Compound	Space group	System	measured	Method	Remark	V/N [Å³ per atom]
monoclinic C13H9BrN2O2Te	P2_1/c	-	-	HSE06+D3	-	11.5
trigonal Al2CrMo3C2	P3m1	-	-	DFT-PBEsol	-	12.5
tetragonal Al2S2Se	I4_1md	-	-	DFT-PBEsol	-	23.9
paraelectric thiourea (CH4N2S)	-	uniaxially strained by +1.2% along [001]	unstrained CH4N2S (Pnma): volume = 11.27 Å³/atom (diffraction)	HSE06+D3	-	10.9
NaPuCO5	P63/mmc	-	-	MACE-MPA-0 (machine-learned potential)	-	14.3
tetragonal AlAu5	P4/mmm	-	-	PET-OMat-S (machine-learned potential)	doubtful: it relaxed to a cell whose proportions differ from the given one's by over 8%	17.6
monoclinic In6NPAs4	Pm	-	-	MACE-MPA-0 (machine-learned potential)	-	26.3
tetragonal Sn2CaPbO6	P4/mmm	-	-	PBEsol+D3	-	13.1
orthorhombic Mo3TiSe6Te2	Imm2	at 8 GPa	-	r2SCAN+D3(BJ)	-	19.5
triclinic C10H6Te2	P-1	-	volume = 13.11 Å³/atom (298 K, diffraction)	PET-OMAD-S+D3(BJ) (machine-learned potential)	-	11.7
orthorhombic BiYLa2Te2	Imm2	uniaxially strained by -2.4% along [001]	-	hybrid DFT (HSE06)	-	32.7
rock-salt VN	Fm-3m	at 8 GPa	VN (Fm-3m) at ambient pressure: volume = 8.79 Å³/atom (diffraction)	rSCAN	-	8.5
trigonal In2Mg2S3Te2	P-3m1	-	-	MACE-MPA-0+D3(BJ) (machine-learned potential)	-	25.8
trigonal Ti4HfTe10	P-3m1	-	-	r2SCAN+D3(BJ)	-	27.7
beta-TaNO	P2_1/c	-	volume = 10.66 Å³/atom (diffraction)	DFT (r2SCAN)	-	10.7
Cd2Hg3ZnSe6	Cm	at 4 GPa	-	DFT (r2SCAN)	-	26.4
orthorhombic PtTi2Hf	Ama2	-	-	MACE-MPA-0 (machine-learned potential)	-	17.2
La4Rh4AlIn	C2/m	-	-	DFT-PBEsol	-	22.2
Fe7Ni2	P-3m1	+3.6% biaxial strain in the (0001) plane	-	MEAM (force field)	-	12.3
tetragonal GaIn2SbAs4	I-42m	-	-	MACE-MPA-0 (machine-learned potential)	-	29.5
hexagonal BiCu2Ba2As	P-6m2	at 0.5 GPa	-	DFT-PBEsol	-	26.7
trigonal Al2In4PAs5	P3m1	-	-	DFT (r2SCAN)	-	26.1
orthorhombic ZrCaO3	-	uniaxially strained by +1.6% along [010]	unstrained ZrCaO3 (Pnma): volume = 12.87 Å³/atom (diffraction)	MS0	-	13.1
hexagonal Mn2P	P6_3/mmc	-	Mn2P (P-62m): volume = 12.26 Å³/atom (diffraction)	hybrid DFT (HSE06)	-	10.9
tetragonal Cu8Ge	I4/mmm	(001)-plane biaxial strain: +0.5%	-	DFT (r2SCAN)	-	11.9
tetragonal ZnBeTe2	I-42d	-	-	hybrid DFT (HSE06)	-	25.4
BiOF	R-3m	at 6 GPa	BiOF (P4/nmm) at ambient pressure: volume = 14.66 Å³/atom (diffraction)	hybrid DFT (HSE06)	-	14.6
orthorhombic CuAu3	Pmmn	-	CuAu3 (Pm-3m): volume = 15.58 Å³/atom (diffraction)	DFT (r2SCAN)	-	16.2
cubic SiC2N4	Pn-3m	(111)-plane biaxial strain: +1.2%	-	hybrid DFT (HSE06)	-	20.8
cubic Cu7Zn	Fm-3m	-	-	DFT (LDA)	-	11.2
MgSc2HfO6	R-3	-	-	r2SCAN0	-	11.9
Sn2PbSi5	Cmm2	-	-	DFT-PBEsol	-	25.3